Computed values

Q: What does r2SCAN+D3(BJ) give for a two-dimensional crystal of BiSbSeTe2 in Pm (layer number N = 1) (remark: doubtful)?
A: The ionization energy is 5.12 eV.

Q: What does HSE06@PBE give for the (11-20) surface plane of CsBiF6 (cesium hexafluorobismuthate) in R-3 (t_film = 4.0 Å)?
A: The ionization energy is 11.28 eV.

Q: What does DFT (PBEsol) give for a (110)-oriented HfN3NbZr surface in I4mm (t_film = 4.5 Å)?
A: The density of states within about 0.2 eV of the Fermi energy is 0.448 states/eV per atom.

Q: What does rigid-ion Morse (force field) give for hematite (ferric oxide)?
A: The volume is 9.5 Å³ per atom.
In experiments on it, the volume is 10.09 Å³/atom (diffraction).

Q: What does r2SCAN+D3(BJ) give for BiS3Sb in R3m (remark: doubtful: it includes the strain energy of another functional's geometry)?
A: The formation enthalpy is -0.38 eV per atom.

Q: What does hybrid DFT (HSE06) give for a (001)-oriented As3Hg2I surface in C2/c (t_film = 16.6 Å)?
A: The work function Φ is 4.36 eV.

Task: estimate the HSE06@PBE result for a neutral O interstitial in NaLiAsPN4 in I-4 (32-atom cell).
Answer: calculated max. energy gap near EF 4.349 eV and calculated HOMO-LUMO gap 4.349 eV

Task: estimate the hybrid DFT (HSE06) result for CuFe2O6Sr3 in P4/mmm.
Answer: largest local spin magnetic moment μ_spin 3.321 Bohr magnetons

Task: estimate the DFT (PBEsol) result for MgCd2ZnS4 in Cm.
Answer: formation enthalpy -0.85 eV per atom

Q: What does PBE0@PBE give for a two-dimensional crystal of BrIS2Sb2 in Pmn21 (2 ML) (remark: doubtful: the step to a band edge, which was taken from another method's bands, may not hold here)?
A: The ionization energy is 6.48 eV.

Task: estimate the MACE-MPA-0 (machine-learned potential) result for AlGa2NP2 in P3m1.
Answer: volume 17.8 Å³ per atom

Task: estimate the r2SCAN+rVV10 result for a two-dimensional crystal of 3R-molybdenum disulfide (5 ML) (remark: doubtful).
Answer: ionization energy 5.60 eV
Measurements on MoS2 (2H monolayer, P63/mmc) find an ionisation energy of 6.02 eV (monolayer, UPS).

Q: What does DFT (PBE) give for a (010)-oriented CN2Ta3 surface in Amm2 (t_film = 18.4 Å)?
A: The E_surf is 3.04 J m-2.

Task: estimate the HSE06@PBE result for a neutral Te vacancy (site 2 of 4) in Zn3STe2 in P3m1 (36-atom cell).
Answer: calculated max. energy gap near EF 1.054 eV and calculated HOMO-LUMO gap 1.054 eV

Q: What does DFT (PBEsol) give for a (001)-oriented FeRu surface in Fd-3m (t_film = 5.5 Å) (remark: not the ground state)?
A: The E_surf is 3.06 J m-2.

Task: estimate the rev-vdW-DF2 result for a neutral gallium-on-germanium antisite (Ga_Ge) (site 1 of 2) in GaGe2SbTe5 in P3m1 (pure-element reservoirs, 36-atom supercell).
Answer: energy of formation -0.21 eV